According to LDA, a sheet of WMoTe4 (C2/m) (2 layers) (remark: doubtful) has an electron effective mass of 0.72 electron masses.
According to TPSS, Si3C (R-3m) has a density of states within about 0.4 eV of the Fermi level of 0.149 states/eV per atom.
According to PBE+D3(BJ), a 2D slab of Sb<sub>2</sub>SeTe<sub>2</sub> (R3m, no. 160) (1-layer slab) has a cleavage energy of 0.48 J/m².
At the PBE level, Pd<sub>3</sub>Fe (Pmmm, no. 47) shows a lowest optical phonon at the zone centre (negative if imaginary) of 90.55 cm⁻¹.
According to rev-vdW-DF2, Ge<sub>2</sub>SSe (P2<sub>1</sub>/m, no. 11) has a formation energy of -0.32 eV per atom.
At the PBE+D3(BJ) level, the (010) surface of Ga2AsP (Cm) (5.9 Å film) shows an ionization energy of 5.46 eV.
At the PBE+SOC level, the (0001) surface of rhombohedral antimony (R-3m, no. 166) (7.4 Å thick layer) (remark: doubtful) shows a density of states within about 0.2 eV of the Fermi level of 0.103 states/eV per atom.
At the r2SCAN level, BaSrHf2O6 (Fm-3m) shows a volume of 14.1 Å³ per atom.
According to AM05, InGa2Al2As5 (Cm) has an electron effective mass of 0.04 electron masses.
According to PBE+D3(BJ), V<sub>In</sub><sup>×</sup> (site 1 of 2) in Al<sub>3</sub>Ga<sub>3</sub>In<sub>2</sub>N<sub>8</sub> (Pm, no. 6) (supercell size: 32 atoms) (remark: doubtful: the moment doesn't fit the electron count, so bands are partly filled on this k-mesh) has a net spin moment of the cell of 2.749 μB and a largest spin moment on one atom of 0.663 μB.
At the PET-OMat-S (machine-learned potential) level, Pd<sub>Si</sub><sup>×</sup> (site 2 of 2) in palladium silicide (P31m, no. 157) (supercell of 27 atoms, under silicon-rich conditions) shows a formation energy of 4.42 eV.
According to LDA, the (0 1 0) surface of Ge<sub>2</sub>N<sub>2</sub>O (Cmc2<sub>1</sub>, no. 36) (11.7 Å thick layer) has an ionization energy of 6.88 eV.
At the PBEsol level, In2AlGaO6 (R3, #146) shows a transverse speed of sound in a polycrystal of 3.583 km/s and an elastic Debye temperature of 538.6 K.
According to PET-OMat-S (machine-learned potential), WZrO<sub>4</sub> (Pc, no. 7) has a shear modulus (Hill average) of 95.31 GPa, a Young's modulus (Hill average) of 248.7 GPa, a highest zone-centre vibration of the computed cell of 726.9 cm⁻¹, a Poisson's ratio (Hill average) of 0.305, a longitudinal speed of sound in a polycrystal of 6.541 km/s and a transverse speed of sound in a polycrystal of 3.466 km/s.
According to PBE, N<sub>O</sub> (site 1 of 3) in V<sub>3</sub>TiO<sub>8</sub> (Cmmm, no. 65) (substituted fraction x = 1/16) has a density of states within about 0.4 eV of the Fermi level of 0.389 states/eV per atom, a spin polarisation near the Fermi level of 75.52 %, a net spin moment of the cell of 4.996 μB and a largest spin moment on one atom of 0.989 μB.
According to MEAM (force field), the (1 1 0) surface of FeCo (Pm-3m, no. 221) (3.9 Å thick layer) has a surface energy of 2.38 J/m².
At the r2SCAN level, SnSi<sub>2</sub>N<sub>4</sub> (Pm, no. 6) shows a volume of 12.1 Å³ per atom.
According to PBEsol, the (0001) surface of Ag<sub>2</sub>Li (P-3m1, no. 164) (13.7 Å thick layer) has a density of states within about 0.2 eV of the Fermi level of 0.282 states/eV per atom.
According to PBE+D3(BJ), Mo<sub>2</sub>W<sub>2</sub>STe<sub>7</sub> (Pm, no. 6) has a formation energy of -0.26 eV per atom.
According to r2SCAN, a neutral Si-on-Sn antisite (site 2 of 4) in Sn2Si5 (R3m) (42-atom cell) has a mean outward shift of the defect site's first shell of neighbours of -0.179 Å and a largest shift of a host atom of 0.217 Å.
At the r2SCAN level, the (1 1 0) surface of SnSiO<sub>4</sub> (C222<sub>1</sub>, no. 20) (10.2 Å thick layer) shows a mean distance to the nearest neighbour of 1.687 Å, a distance between the film's outermost nuclei of 7.829 Å and a shortest distance between two atoms of 1.592 Å.
According to PBE+D3, Al<sub>4</sub>Ga<sub>3</sub>InP<sub>6</sub>As<sub>2</sub> (Pm, no. 6) (remark: doubtful: it includes the strain energy of another functional's geometry) has an energy of mixing from Ga2Al2P3As and In2Al2P3As in the Pm structure of -2.584 meV/atom.
At the HSE06@PBE level, a sheet of orthorhombic GeS (Pnma) (4 layers) shows an electron affinity of 3.35 eV. Experimentally, GeS (Pnma) has an electron affinity of 4.11 eV (photoemission ionisation energy minus band gap).
At the PBE level, NiCoAs<sub>2</sub> (Pnnm, no. 58) (remark: doubtful) shows a formation energy of -0.27 eV per atom.